First-principles data

| formula | symmetry | lab value | functional | cell volume per atom [Å³ per atom] |
|---|---|---|---|---|
| alpha-AgVO<sub>3</sub> | - | volume 14.08 Å³/atom (diffraction) | r2SCAN+rVV10 | 14 |
| ScSbF<sub>6</sub> | No. 4 | - | r2SCAN+rVV10 | 15 |